Formula, Space group, System, Theory, Remark, Result, lab value
orthorhombic ordered WGe₀.₂₅Si₁.₇₅, "Amm2, #38", external pressure of 8 GPa, DFT (r2SCAN), -, mean atomic volume 13.2 Å3/atom, -
CePtIn, P-62m, +1% biaxial strain in the (0001) plane, DFT (LDA), -, mean atomic volume 21.4 Å3/atom, -
TiP-type ZrAs, P63/mmc, -, WC, -, mean atomic volume 20.1 Å3/atom, volume = 20.16 Å³/atom (diffraction)
zinc-blende GaN, -, +2% (001) biaxial strain, Stillinger-Weber (force field), -, ΔE vs. the undeformed cell 9.131 meV/atom; average in-plane stress (σxx + σyy)/2 (tensile > 0) 6.265 GPa, -
MnSb₂F₁₂, -, "free-standing 2D crystal, in-plane uniaxial ε = -0.75%, ⊥ shortest lattice translation", HSE03, -, maximum spin magnetic moment on a single atom 4.286 μ_B, -
InB2Sb3, P3m1, at 1.5 GPa, TPSS, doubtful, DOS near EF (about ±0.2 eV) 0.342 states/eV per atom, -
tetragonal Li₂ZnOSe, "P4/mmm, #123", -, DFT-PBE, -, length of lattice vector a 3.975 angstrom; unit-cell edge length c 4.081 angstrom; D_calc 4.486 g/cm³; average nearest-neighbor distance 2.163 angstrom; shortest Li–X distance (X in the first shell) 1.988 angstrom; maximum first-shell Li–neighbour separation r_max 1.988 angstrom, -
La3Si2, P4/mbm, -1.6% biaxial strain in the (001) plane, DFT (r2SCAN), -, length of lattice vector a 7.809 angstrom; unit-cell edge length c 4.535 angstrom; D_calc 5.679 g/cm³; average nearest-neighbor distance 2.884 angstrom; shortest Si–X distance (X in the first shell) 2.400 angstrom; maximum first-shell Si–neighbour separation r_max 2.400 angstrom, "unstrained La3Si2 (P4/mbm): a = 7.87, c = 4.5 Å, density = 5.633 g/cm³ (X-ray)"
In5GaP6, Pm, "-4.5% uniaxial strain along [010], other dimensions held", DFT (LDA), -, average nearest-neighbor distance 2.426 angstrom; shortest P–X distance (X in the first shell) 2.326 angstrom; maximum first-shell P–neighbour separation r_max 2.531 angstrom, -
L10 PdZn, P4/mmm, +1.6% uniaxial strain along [001], PET-MAD-S 1.6 (machine-learned potential), without LO-TO splitting, maximum zone-center phonon frequency (no LO-TO splitting) 199 cm⁻¹, -
monoclinic RuO₄, "C2/c, #15", external pressure of 8 GPa, r2SCAN+D3(BJ), -, length of lattice vector a 8.549 angstrom; cell length b 3.975 angstrom; unit-cell edge length c 7.691 angstrom; D_calc 4.695 g/cm³; average nearest-neighbor distance 1.684 angstrom; shortest O–X distance (X in the first shell) 1.683 angstrom, "RuO4 (monoclinic, C2/c) at ambient pressure: density = 3.29 g/cm³ (relative density)"
Ga2InSb3, P3m1, -, DFT-PBEsol, -, lowest ω_opt(Γ) (< 0 if imaginary) 32.83 cm⁻¹, -
triclinic Zn₄ZrGeSi₂N₈, "P1, #1", -, DFT-PBE, -, length of lattice vector a 5.216 angstrom; cell length b 5.511 angstrom; unit-cell edge length c 6.500 angstrom; D_calc 5.276 g/cm³; average nearest-neighbor distance 1.867 angstrom, -
α-GaPO4, P3121, -2.4% biaxial strain in the (0001) plane, DFT (LDA), -, CBM effective mass 0.53 m_e, -
tetragonal ScCuCr₂S₄, "P4/mmm, #123", external pressure of 5 GPa, RPBE, -, maximum spin magnetic moment on a single atom 0.424 μ_B, -
trigonal In₂GaAsSb₂, "P3m1, #156", external pressure of 6 GPa, DFT (LDA), -, lowest ω_opt(Γ) (< 0 if imaginary) 24.83 cm⁻¹, -